Hg3Te2I2 [I213, no. 199] was studied in HSE06+D3, where its calculated minimum vertical gap between the valence and conduction bands equals 2.43 eV, its volumetric mass density equals 7.66 g/cm^3 and its signed distance to the hull of all other phases (positive above) equals 6 meV atom⁻¹. When Hg3Te2I2 (monoclinic, C2/c) is measured, the band gap is 2.1 eV and the density is 7.508 g/cm³ (calculated from X-ray cell).

Nb3SBr7 [P3m1] was studied in hybrid DFT (HSE06), where its calculated minimum vertical gap between the valence and conduction bands equals 1.60 eV.

Bi2Ge2PoTe4 [P3m1, no. 156] was studied in hybrid DFT (HSE06), where its calculated minimum vertical gap between the valence and conduction bands equals 0.60 eV.

Within hybrid DFT (HSE06), PaTiN3 [Pnma, no. 62] is found to have a calculated minimum vertical gap between the valence and conduction bands of 1.06 eV.

Li2GeO3 (lithium metagermanate) [Cc, no. 9] was studied in DFT (r2SCAN), where its calculated minimum vertical gap between the valence and conduction bands equals 4.28 eV. As measured, Li2GeO3 (Cmc21) has an optical gap of 6.0 eV.

Within hybrid DFT (HSE06), TlOF (thallium(III) oxide fluoride) [Pca21, no. 29] is found to have a calculated minimum vertical gap between the valence and conduction bands of 0.61 eV.

Within hybrid DFT (HSE06), NaGe2Cl5 [C2, no. 5] is found to have a calculated minimum vertical gap between the valence and conduction bands of 4.67 eV.

CuSeCN (cuprous selenocyanate) [P63mc, no. 186] was studied in hybrid DFT (HSE06), where its calculated minimum vertical gap between the valence and conduction bands equals 3.12 eV.

Li2BeF4 (dilithium tetrafluoroberyllate) [Cmcm, no. 63] was studied in hybrid DFT (HSE06), where its calculated minimum vertical gap between the valence and conduction bands equals 10.34 eV.

MgMn4Se5 [P63/mmc, no. 194] was studied in hybrid DFT (HSE06), where its calculated minimum vertical gap between the valence and conduction bands equals 2.89 eV.

Within HSEsol, BaY2Se4 [C2/m, no. 12] is found to have a calculated minimum vertical gap between the valence and conduction bands of 2.49 eV and a volumetric mass density of 4.71 g/cm^3. As measured, BaY2Se4 (CaFe2O4 type, Pnma) has a density of 5.23 g/cm³ (pycnometric).

Hf2I3Br [P21/m] was studied in hybrid DFT (HSE06), where its calculated minimum vertical gap between the valence and conduction bands equals 0.93 eV.